Calculated properties

When the (210) surface of ScPtSi in Pnma is calculated with DFT-r2SCAN, the work function is 4.00 eV.
When the (011) surface of baddeleyite-type NbON in P21/c is calculated with r2SCAN+rVV10, the surface energy is 1.92 J/m².
In experiments on ZrN (phase not stated), the band gap is 0 eV (metallic, no gap). When zirconium mononitride in P6₃/mmc, no. 194 is calculated with DFT-r2SCAN, the calculated band gap is 0.00 eV.
We ran DFT-r2SCAN on Y₂AuSe in R3̄m, no. 166 and found that its density is 7.50 g/cm³, its energy above competing phases is 52 meV/atom, its cohesive energy is 5.00 eV/atom and its states at Fermi level is 0.57 per eV per atom.
We ran G0W0 with spin-orbit coupling on Ag₂CdSiTe₂Se₂ in C2, no. 5 and found that its calculated band gap is 1.59 eV.
We ran DFT-HSE06 on RbInBr₄ in Pnna, no. 52 and found that its formation energy is -1.34 eV per atom.
We ran phonons alone in r2SCAN, at 300 K on SrPd₂Si₂ in I4/mmm, no. 139 and found that its mean free path of electrons at 300 K in r2SCAN, with any correction for spin-orbit coupling is 5.4 nm and its phonon-limited resistivity at 300 K is 23.02 μΩ cm.
We ran DFT-r2SCAN on a (312) slab of Th₂Ge in I4/mcm, no. 140 and found that its work function is 3.23 eV.
When CaV₃O₅ in Cmcm, no. 63 is calculated with r2SCAN+rVV10, the volume is 10.3 Å³ per atom.
When In2GeTe in I-42d (gap: own, wavelength: 589, thickness: 500) is calculated with r2SCAN with independent particles and r2SCANh's gap, the spread of the onset of absorption between polarisations is 0.10 eV, the absorption coefficient at 589 nm is 18.87 per μm, the limiting solar efficiency of a film 500 nm thick is 17.8 % and the electronic permittivity by independent particles is 12.46.
When Nd₂SnTe in I4₁/amd, no. 141 is calculated with DFT-HSE06, the density is 6.84 g/cm³ and the energy above competing phases is 4 meV/atom.
We ran Boltzmann equation in r2SCAN on LuPtF7 in P21/c and found that its share of the lattice thermal conductivity that is tunnelling between modes at 300 K by the Boltzmann equation in r2SCAN is 19.09 %, its ratio of the best direction's lattice thermal conductivity to the worst's at 300 K by the Boltzmann equation in r2SCAN is 1.13, its lattice thermal conductivity in its worst direction at 300 K by the Boltzmann equation in r2SCAN is 2.19 W/(m K), its mean width of the phonons, as a share of their frequency, at 300 K by the Boltzmann equation in r2SCAN is 2.58 % and its mean lattice thermal conductivity in r2SCAN at 300 K is 2.34 W/(m K).
In the lab, BaCu3O4 (Cmmm) shows a volume of 14.80 Å³/atom (diffraction). When BaCu₃O₄ in Cmmm, no. 65 is calculated with r2SCAN+U, at 300 K with vibrations, the volume at 300 K with vibrations by r2SCAN+U is 15.16 Å³ per atom.
We ran DFT-r2SCAN on a (201) slab of ErNiSn in Pnma, no. 62 (spin-restricted) and found that its work function is 3.67 eV.
We ran DFT-r2SCAN on Cu₂CdSnSe₃S in Cm, no. 8 and found that its shear modulus is 23 GPa and its Young's modulus is 61 GPa.
When pyrite-type CdSe2 in Pa-3 is calculated with AMSET without the carriers' screening of phonons (r2SCAN's bands fitted to HSE06's, with spin-orbit coupling), the share of polar phonons in the pure crystal's scattering of holes at 600 K is 97 %, the ratio of the best axis's peak power factor with holes at 600 K by AMSET to the worst axis's at that doping is 1.0, the peak power factor with holes at 600 K by AMSET along the best axis is 21.0 μW/(cm K²), the conductivity with 10¹⁹ holes per cm³ at 600 K by AMSET is 31 S/cm and the mobility with 10¹⁹ holes per cm³ at 600 K by AMSET is 19 cm²/(V s).
When K₄ThO₄ in P1̄, no. 2 (temperature: 300) is calculated with DFT-r2SCAN, the lattice thermal conductivity in its best direction at 300 K by the Boltzmann equation in r2SCAN is 1.34 W/(m K), the mean lattice thermal conductivity with one isotope of each element at 300 K by the Boltzmann equation in r2SCAN is 1.17 W/(m K), the share of the heat-carrying phonons' scattering that is by four-phonon collisions at 300 K by the Boltzmann equation in r2SCAN is 11.3 %, the free path beyond which half of the heat is carried at 300 K by the Boltzmann equation in r2SCAN is 15.7 nm, the lattice thermal conductivity along a at 300 K by the Boltzmann equation in r2SCAN is 1.19 W/(m K) and the lattice thermal conductivity along b at 300 K by the Boltzmann equation in r2SCAN is 1.19 W/(m K).
We ran DFT-r2SCAN on the (221) surface of ZnAl3 in Pm-3m and found that its work function is 4.09 eV.
When ScNi₆Ge₄ in R3̄m, no. 166 is calculated with DFT-r2SCAN, the volume is 12.7 Å³ per atom.
We ran r2SCAN+U on Gd₃YV₄O₁₆ in C222, no. 21 (remark: the magnetic order is undecided) and found that its largest atomic moment is 6.88 μB, its magnetisation is 0.25 T and its lead of parallel spins over the best other order is -1 meV per magnetic atom.
We ran DFT-r2SCAN on ZnInAlTe4 in I-4 and found that its shear modulus is 19 GPa and its Young's modulus is 46 GPa.
When half-Heusler MgPtSb in F4̄3m, no. 216 (wavelength: 633, thickness: 10) is calculated with DFT-PBEsol, the mean absorption of a small sphere in water from 400 to 700 nm is 19.6 μm² per μm³, the mean absorption of a small sphere in water from 700 to 1350 nm is 10.2 μm² per μm³ and the mean ε2 of the transitions between bands from 800 to 2500 nm is 10.6.
When SrCo₂B₂ in I4/mmm, no. 139 is calculated with Meep, on r2SCAN, the contrast of the mask's dense lines is 98.9 % and the mask's difference in best focus between two pitches is 5.9 nm.
We ran r2SCAN+U on LiCrMo₂O₈ in P1̄, no. 2 and found that its bulk modulus is 62 GPa.